Within HSE06 hybrid DFT, TiTaGe (I4/mmm) (remark: without LO-TO splitting) is found to have an ω_max(Γ) of 282 cm^-1.

CaNi3ZnAl (No. 10) (-1% uniaxial strain along [100]) was studied in PET-OMat-S (machine-learned potential), where its E_strain equals 0.609 meV per atom and its σ (uniaxial, tension positive) equals -1.302 GPa.

Ru2AlP (No. 123) was studied in HISS, where its computed bandgap equals 0.0 eV.

Cr3Ir (No. 223) was studied in r2SCAN meta-GGA, where its volume equals 12 A^3/atom. Experiment gives it a volume of 12.71 Å³/atom (diffraction).